Simulation summary

Mo2CuAl (space group P4/mmm) by HSE03 → mean atomic volume 14.4 Å³/atom
Zr3C2 (space group R-3m) by r2SCAN+rVV10 → electronic density of states near the Fermi level (within about 0.2 eV) 0.424 states/eV per atom
Ni₂CuW (space group I-4m2, No. 119) by RPA@r2SCAN → enthalpy of formation 0.17 eV/atom
Bi₂ScNaO₆ (space group R3, No. 146) by r2SCAN+D3(BJ) (remark: without LO-TO splitting) → ω_max(Γ) 571 cm-1
Ruddlesden-Popper Sr2TiO4 (space group I4/mmm) by PET-OMAD-S (machine-learned potential) (remark: without LO-TO splitting) → ω_max(Γ) 542 cm-1; vs measured: highest zone-centre phonon 578 cm⁻¹ (powder, Raman)
Mo₃Nb₂Ti (space group P4/mmm, No. 123) by PET-OMAD-S (machine-learned potential) → incompressibility 185 GPa
CaWO4 (space group P2/c), +1.6% biaxial strain in the (100) plane, other dimensions held by r2SCAN meta-GGA → computed minimum direct band gap 3.934 eV
Ga₄P₃As (space group P3m1, No. 156), +1% biaxial strain parallel to (11-20) by HSE06 hybrid DFT → computed bandgap 1.79 eV; vs measured: GaP0.75As0.25 (alloy, F-43m): band gap 2.12 eV (300 K, indirect, single-crystal epitaxial film, optical measurement)
HgCdZnMgSe₄ (space group I-4, No. 82) by Hartree-Fock → lowest Γ-point phonon frequency excluding acoustic modes (imaginary reported as negative) 47.64 cm-1
YMg₅ (space group Cmmm, No. 65), +2.4% shear, axes [001] and [100] by DFT (PBEsol) → electronic density of states near the Fermi level (within about 0.2 eV) 0.603 states/eV per atom, strain-induced change in total energy 1.386 meV/atom, shear stress component 0.789 GPa
Ge₅SiN₈ (space group R-3m, No. 166) by PET-MAD-S 1.6 (machine-learned potential) (remark: without LO-TO splitting) → ω_max(Γ) 871 cm-1
Mn₂EuP₂ (space group P-3m1, No. 164) by PET-OMat-S (machine-learned potential) → enthalpy of formation -0.78 eV/atom